Benchmark for cubic perovskite KNiF3

### Bulk modulus
| source | value | notes |
|---|---|---|
| measured | 83.41 GPa | perovskite, 298 K, isothermal, ultrasonic pulse |
| measured | 85.1 GPa | adiabatic |
| measured | 85 GPa | from the measured elastic constants of Rousseau et al. 1974 |
| measured | 85.07 GPa | cubic perovskite, 298 K, adiabatic, from single-crystal elastic constants, ultrasonic pulse |
| PBE | 75.52 GPa | calculated |
| SevenNet-0 (machine-learned potential) | 69.74 GPa | calculated |

### Shear modulus
| source | value | notes |
|---|---|---|
| measured | 45.6 GPa | perovskite, 298 K, Hill average of measured single-crystal constants, ultrasonic pulse |
| PBE | 38.47 GPa | calculated |
| SevenNet-0 (machine-learned potential) | 33.16 GPa | calculated |

### Lattice constant a
| source | value | notes |
|---|---|---|
| measured | 4.018 Å | cubic perovskite |
| measured | 4.012 Å | - |
| PBE | 4.056 Å | calculated |